Computed values

TmBi$_{2}$O$_{4}$Br (P4/mmm) (-1.5% equibiaxial strain in (001)) was studied in PBEsol+U (remark: doubtful: the run may have ended in a false, metastable or unconverged electronic or spin state), where its net moment equals 0.25 μB/atom.

Within PBEsol, La2NiPdMn2Ge4 (C222) is found to have a net moment of 0.70 μB/atom.

Within PBEsol, MnInAl$_{2}$ (I4/mmm) is found to have a net moment of 0.48 μB/atom.

ZrCo2Sn (I4/mmm) was studied in r2SCAN, where its net moment equals 0.50 μB/atom. As measured, ZrCo2Sn (Fm-3m) has a saturation moment per atom of 0.45 μB (polycrystal, SQUID magnetometry).

Ca$_{4}$Pt$_{2}$FeNiN$_{2}$ (I4/mmm) was studied in LDA, where its net moment equals 0.13 μB/atom.

Within PBEsol, Ni3Ag (Pmm2) is found to have a net moment of 0.38 μB/atom.

VTl$_{2}$F$_{4}$ (I4/mmm) (+1.6% equibiaxial strain in (001)) was studied in AM05+U, where its net moment equals 0.43 μB/atom.

Within r2SCAN, Mn$_{2}$OsAl$_{3}$ (P4/mmm) is found to have a net moment of 1.05 μB/atom.

Within WC, CoPtCu10 (C2/m) (at 3 GPa) is found to have a net moment of 0.10 μB/atom.

Within HISS, Sr$_{2}$FeAuP$_{2}$ (P$\bar{6}$m2) (remark: not the ground state) is found to have a net moment of 0.58 μB/atom.

Within LDA, Mg3Mn3Se4Te2 (P3m1) (remark: not the ground state) is found to have a net moment of 1.25 μB/atom.

Within MS1, Mn$_{2}$Ge (P6$_{3}$/mmc) is found to have a net moment of 2.03 μB/atom.

BaIrSiO$_{6}$ (P312) (-1% uniaxial deformation along [11$\bar{2}$0]) was studied in r²SCAN+rVV10, where its net moment equals 0.32 μB/atom.

L12 Pt$_{3}$Ni (Pm$\bar{3}$m) (+6.75% shear deformation between [110] and [001]) was studied in r²SCAN+SOC, where its net moment equals 0.39 μB/atom.

MnCoIrSn (Pmmm) was studied in OFR2, where its net moment equals 1.21 μB/atom.

Within r2SCAN, Ba2FeSbO6 (Fm-3m) (remark: not the ground state) is found to have a net moment of 0.50 μB/atom.